Computed values

Sr₃PbSe₄ (space group P4/mmm, tetragonal) was studied in PBEsol (remark: doubtful), where its average ε_∞ equals 8.123 and its directionally averaged long-wavelength refractive index equals 2.850.

Within HSE06, VSe (vanadium monoselenide) (space group Pnma, orthorhombic) is found to have a theoretical E_g of 0.0 eV.

Within r²SCAN, Au₃Sn₂Pb (space group R32, rhombohedral) (remark: doubtful: two programs disagree under PBEsol) is found to have a unit cell dimension c of 16.90 angstrom.

Li₂AcInSe₃S (space group Cm, monoclinic) was studied in r²SCAN (remark: without LO-TO splitting), where its ω_max(Γ) equals 358 cm⁻¹.

CsRbIn₂I₆ (space group Cm, monoclinic) (with the lattice vectors of CsRbIn₂Br₆) was studied in PBEsol, where its min. optical phonon freq. at Γ (imag. as negative) equals 20.52 cm⁻¹, its average ε_∞ equals 4.519 and its directionally averaged long-wavelength refractive index equals 2.126.

Within r2SCAN+D3(BJ)-ATM+SOC, MgScCu4 (space group F-43m) is found to have a ΔE_f of -0.2 eV atom⁻¹.

Within PBEsol, TaRhPtZn (space group I-4m2, tetragonal) is found to have a theoretical E_g of 0.0 eV.

Within vdW-DF, Zn₂CuAs (space group Fm-3m, cubic) is found to have a theoretical E_g of 0.0 eV.

MgLaY (space group I4mm) was studied in HSE06, where its theoretical E_g equals 0.0 eV.

As measured, unstrained MgCu2SiS4 (Pmn21) has a volume of 18.83 Å³/atom (293 K, diffraction). MgCu2SiS4 (space group I-42m) (+0.75% biaxial strain in the (001) plane) was studied in mBEEF, where its volume per atom equals 19 Å³/atom.

W₂Co₃Cu (space group R-3m, rhombohedral) was studied in r²SCAN, where its net spin moment equals 1.1 Bohr magnetons per atom.

CaMgAsBr (space group P4/nmm, tetragonal) was studied in r²SCAN, where its volume per atom equals 25 Å³/atom.

Within rVV10, BiSbAlS₄Br (space group Cm, monoclinic) (biaxial ε_∥ = -0.8%, (001) plane) (remark: without LO-TO splitting) is found to have an ω_max(Γ) of 332 cm⁻¹.

Within PBEsol+DMFT, NiSi₂P₃ (space group Imm2, orthorhombic) is found to have a largest screened d-shell local moment in the paramagnetic phase of 0.096 μB, a highest instantaneous on-site magnetic moment of the d electrons of 0.983 μB and a quasiparticle mass enhancement of 1.253.

V₃C₄ (space group Immm, orthorhombic) (with the lattice vectors of V₃B₄) was studied in PBEsol+DMFT, where its largest screened d-shell local moment in the paramagnetic phase equals 0.319 μB, its highest instantaneous on-site magnetic moment of the d electrons equals 1.810 μB and its quasiparticle mass enhancement equals 1.223.

Within PET-MAD-S 1.6 (machine-learned potential), Ag₄Zn₂InGa (space group Cmmm, orthorhombic) is found to have a min. optical phonon freq. at Γ (imag. as negative) of 39.68 cm⁻¹.